Simulation summary

PBEsol run on antiperovskite Sc3InC (Pm-3m) finished: lattice constant a = 4.506 Å, density = 4.750 g/cm³, mean distance to the nearest neighbour = 2.440 Å [experimental value: a = 4.54 Å (powder)]